Computed values

Formula & Symmetry & System & Method & Remark & Result & measured \\
\hline
YCuMnGe$_{2}$ & I-4m2 & -0.75% uniaxial strain along [110] & HISS & - & theoretical band gap 0.00 eV & - \\
Ta$_{2}$Nb$_{4}$C$_{3}$ & P-3m1 & - & PET-OMAD-S (machine-learned potential) & - & ΔH$_{f}$ -0.58 eV/atom & - \\
BaGeF4 & Amm2 & - & PBEsol+D3 & - & ΔH$_{f}$ -3.13 eV/atom & - \\
ZnLa$_{2}$ & Cmcm & - & hybrid DFT (HSE06) & - & ΔH$_{f}$ -0.23 eV/atom & - \\
Na$_{2}$ZnCl$_{4}$ & Cmmm & - & evGW0@r2SCAN & - & theoretical band gap 7.42 eV & - \\
HfAuPtZn & F-43m & - & hybrid DFT (HSE06) & - & mean atomic volume 17.0 Å³ per atom & - \\
Pb4Cd2S3Se3 & C2/m & +2.25% uniaxial strain along [010], other dimensions held & DFT-PBEsol & without LO-TO splitting & highest phonon wavenumber at q = 0 (without LO–TO splitting) 201 cm⁻¹ & - \\
Sc$_{6}$Al$_{2}$CN & Fm-3m & - & MS1 & - & ΔH$_{f}$ -0.88 eV/atom & - \\
Hf$_{3}$Fe$_{2}$Ni & P4/mmm & +3% uniaxial strain along [100], other dimensions held & DFT (r2SCAN) & doubtful & strain-induced change in total energy 12.65 meV per atom & - \\
wurtzite-derived Mg$_{2}$PN$_{3}$ & - & - & DFT (r2SCAN) & - & cell length a 9.712 Å; b-axis lattice constant 5.645 Å; c 4.692 Å; ρ 3.140 g/cm³; mean nearest-neighbour distance 1.777 Å & a = 9.705 Å (powder X-ray diffraction, on the paper's own axes) \\
K$_{2}$PtF$_{4}$ & P4/mmm & - & DFT (r2SCAN) & doubtful & cell length a 6.041 Å & - \\
Zn$_{2}$GeTe$_{4}$ & I-42m & +1.5% uniaxial strain along [100], other dimensions held & hybrid DFT (HSE06) & - & theoretical minimum vertical band gap 1.832 eV; strain-induced change in total energy 0.978 meV per atom; uniaxial tensile stress (negative in compression) 0.660 GPa & - \\
AgBiSnS$_{4}$ & Imma & - & DFT (r2SCAN) & - & hole effective mass (harmonic mean over directions) 1.052 m_e & - \\
Hf$_{5}$AlN$_{4}$ & I4/m & at 6 GPa & DFT-PBEsol & - & lowest zone-center optical phonon frequency (negative if imaginary) 72.86 cm⁻¹ & - \\
ScAl$_{4}$P$_{3}$Se$_{3}$ & Pmm2 & - & DFT (r2SCAN) & - & ΔH$_{f}$ -0.91 eV/atom & - \\
NiAu & P4/nmm & at 8 GPa & rMS-RPBEl & - & average DOS within approximately ±0.2 eV of the Fermi level 0.686 states/eV per atom; Fermi velocity averaged over the Fermi surface 3.515 10⁵ m/s; near-E$_{F}$ spin polarization -56.24 %; largest local spin magnetic moment μ$_{spin}$ 0.623 μ_B & - \\
Ir$_{2}$PtNiAl$_{2}$ & P4mm & - & WC & - & average DOS within approximately ±0.4 eV of the Fermi level 0.790 states/eV per atom & - \\
Ba$_{2}$NiLi & R3m & - & DFT (r2SCAN) & - & lowest zone-center optical phonon frequency (negative if imaginary) 40.28 cm⁻¹ & - \\
Sr2Pd2Ag & Immm & +1.5% shear strain between [010] and [100] & DFT (r2SCAN) & - & mean nearest-neighbour distance 2.906 Å; minimum first-shell coordination distance d$_{min}$ of Ag 2.770 Å; d$_{max}$ from Ag to its first coordination shell 2.793 Å & - \\
Hf$_{2}$CB & I4$_{1}$/amd & - & DFT (r2SCAN) & - & ΔH$_{f}$ -0.80 eV/atom & - \\
NbSnS$_{2}$Se$_{2}$ & P-3m1 & - & vdW-DF2 & - & lowest zone-center optical phonon frequency (negative if imaginary) 27.78 cm⁻¹ & - \\
Mn$_{3}$Ag$_{3}$O$_{4}$ & R-3m & - & DFT (r2SCAN) & not the ground state & ΔH$_{f}$ -0.65 eV/atom & - \\
ZrVC & I-42d & - & DFT-PBEsol & - & mean atomic volume 13.6 Å³ per atom & - \\
Sr$_{2}$LaFe$_{2}$RuO$_{9}$ & P-3m1 & - & r2SCAN+rVV10 & doubtful: it includes the strain energy of another functional's geometry & formation energy referenced to the P-3m1 phases of Sr$_{2}$LaFe$_{3}$O$_{9}$ and Sr$_{2}$LaRu$_{3}$O$_{9}$ -26.26 meV per atom & - \\
PdV & Pm-3m & - & HSEsol & - & theoretical band gap 0.00 eV & - \\
Sn$_{2}$Pb$_{3}$Se$_{2}$Te$_{3}$ & R3m & - & DFT (r2SCAN) & - & ΔH$_{f}$ -0.47 eV/atom & - \\
Au$_{2}$ZnGeSe$_{4}$ & I-4 & - & MS0 & - & mean atomic volume 24.2 Å³ per atom & - \\
Rb$_{2}$YScS$_{4}$ & P2/m & - & DD-RSH-CAM+SOC & - & theoretical minimum vertical band gap 3.723 eV & - \\
BeCd$_{2}$Te$_{3}$ & P3m1 & +2.4% biaxial strain in the (0001) plane & hybrid DFT (HSE06) & - & theoretical band gap 1.92 eV & - \\
ZnV2O6 & Amm2 & at 4 GPa & DFT (r2SCAN) & - & relative change in volume ΔV/V$_{0}$ -5.079 % & - \\
Pd3Rh & Pm-3m & - & DFT (r2SCAN) & - & average DOS within approximately ±0.2 eV of the Fermi level 1.747 states/eV per atom; free-carrier plasma energy averaged over all directions 7.440 eV; ρ$_{0λ}$ averaged over transport directions 4.342 10⁻¹⁶ Ω m² & - \\
Ga3Al2P3Sb2 & Imm2 & - & MACE-MPA-0 (machine-learned potential) & - & mean atomic volume 23.9 Å³ per atom & - \\